First-principles data

1. NaRhF6 (R-3): WC total magnetic moment per atom 0.2 μB/atom
2. Ba3Ga3Si2SbO14 (P321): M06-2X calculated energy band gap 8.6 eV
3. B4P3As (P3m1): GLLB-SC direction-averaged hole mass mh (harmonic mean) 0.336 m₀
4. PdNi2CoIn2 (Cmmm), fixed PdNi2AgIn2 cell: r²SCAN average nearest-neighbor distance ⟨dNN⟩ 2.627 Å, Co-site bond length averaged over the 6 nearest neighbours 2.678 Å
5. Ag5In2 (P-1): PBEsol E_f 0.0 eV per atom
6. MnSiN2 (R-3m), fixed MnCN2 cell: vdW-DF-C09 total magnetic moment per atom 0.0 μB/atom
7. H8NC3Cl (P2_1/c): r2SCAN+D3(BJ)-ATM calculated smallest direct gap 6.305 eV
8. α-quartz SiO2 (P3_121): HSE06@PBE calculated smallest direct gap 8.092 eV [lab value: SiO2 (P42/mnm): optical gap = 8.75 eV (single crystal, 290 K, optical absorption threshold)]
9. C8O4Se2 (Pnnm): rVV10 mean atomic volume 15 A^3/atom [lab value: volume = 15.39 Å³/atom (diffraction)]
10. CSe2 (Pnma): rVV10 mean atomic volume 28 A^3/atom
11. CuCo2Ni (I-4m2): LDA (remark: without LO-TO splitting) maximum zone-center phonon frequency (no LO-TO splitting) 292 cm^-1
12. CsCl-type RuGa, +0.75% biaxial strain parallel to (001): optB88-vdW mean atomic volume 14 A^3/atom [lab value: unstrained RuGa (Pm-3m): volume = 13.64 Å³/atom (diffraction)]
13. Ag4Hf2Se5S (Pm): r²SCAN (remark: doubtful) direction-averaged hole mass mh (harmonic mean) 0.552 m₀
14. Ba2Fe2O5 (P4/mmm), FM configuration: PBEsol+U highest spin moment of any atom 3.693 μ_B [lab value: BaFeO2.5 (monoclinic vacancy-ordered perovskite, P21/c): ordered moment = 3.8 μB (for Fe, 300 K, neutron powder diffraction)]
15. Nb2Rh2TlSb (I-42d): PET-OMAD-S (machine-learned potential) bulk elastic modulus 157 GPa
16. CuAu-type CuInS2: WC spectral reflectance at 589 nm 25.80 %, refractive index n (λ = 589 nm) 2.811, k at 589 nm 0.793, refractive index n (λ = 193 nm) 1.905, k at 193 nm 1.749 [lab value: CuInS2 (chalcopyrite, I-42d): refractive index = 2.6]
17. Re2Co3Zn (P-3m1): PBEsol calculated energy band gap 0.0 eV
18. Ga4B3As7 (R3m): HSE06 E_f -0.1 eV per atom
19. L12 ScPd3: HSE06 mean atomic volume 16 A^3/atom [lab value: volume = 15.63 Å³/atom (diffraction)]
20. Cd8GaSi (P1): WC calculated energy band gap 0.0 eV
21. columbite TiO2: HSE06 mean atomic volume 10 A^3/atom [lab value: TiO2 (P42/mnm): volume = 10.41 Å³/atom (diffraction)]
22. CuV2O6 (P-1), +2% uniaxial strain parallel to [001]: HSE06 highest spin moment of any atom 0.770 μ_B [lab value: CuV2O6 (P-1): ordered moment = 0.72 μB (for Cu, assuming one of two possible magnetic structures, extrapolated to 0 K, by neutron diffraction, on a powder)]
23. CdPI (Cmcm): LDA near-Fermi-level density of states (DOS, window half-width ≈ 0.2 eV) 0.173 states/eV per atom
24. Ta2Zn (Fmmm), -1% uniaxial strain parallel to [010]: PBEsol spectral reflectance at 589 nm 54.53 %, refractive index n (λ = 589 nm) 3.012, k at 589 nm 3.225, refractive index n (λ = 193 nm) 1.597, k at 193 nm 2.580
25. SC16 GaAs (Pa-3), +0.8% biaxial strain parallel to (001): r2SCAN+D3(BJ)-ATM mean atomic volume 21 A^3/atom [lab value: unstrained GaAs (F-43m): volume = 22.59 Å³/atom (diffraction)]
26. In2B2PAs3 (Cm), -1.5% biaxial strain in the (010) plane: GAM energy difference ΔE with respect to the unstrained lattice 5.061 meV atom⁻¹, mean in-plane normal stress in the tension-positive convention -2.594 GPa
27. B2 RhFe (Pm-3m), on the lattice of RhGa: r2SCAN+SOC near-Fermi-level density of states (DOS, window half-width ≈ 0.2 eV) 0.874 states/eV per atom, highest spin moment of any atom 3.389 μ_B, maximum absolute local orbital moment 0.065 μ_B [lab value: unstrained RhFe (CsCl type, Pm-3m): ordered moment = 3.3 μB (for Fe, antiferromagnetic state, low temperature, near-equiatomic)]
28. TiPdCuIn (F-43m): r²SCAN elastic modulus C44 79.03 GPa, VRH Poisson's ratio 0.383
29. Ta5Pd2 (I4/mmm), +3.6% uniaxial deformation along [100], cell otherwise fixed: r²SCAN (remark: doubtful) energy difference ΔE with respect to the unstrained lattice 19.15 meV atom⁻¹
30. SrNiSO6 (P312), +0.5% biaxial strain in the (0001) plane: PBEsol direction-averaged hole mass mh (harmonic mean) 2.534 m₀, energy difference ΔE with respect to the unstrained lattice 0.446 meV atom⁻¹, mean in-plane normal stress in the tension-positive convention 1.565 GPa
31. ScHfN (P-6m2), at 7.5 GPa: PBEsol calculated energy band gap 0.0 eV
32. GaSe2 (P1), +2.4% uniaxial strain along [100], other dimensions held: M08-HX calculated smallest direct gap 4.040 eV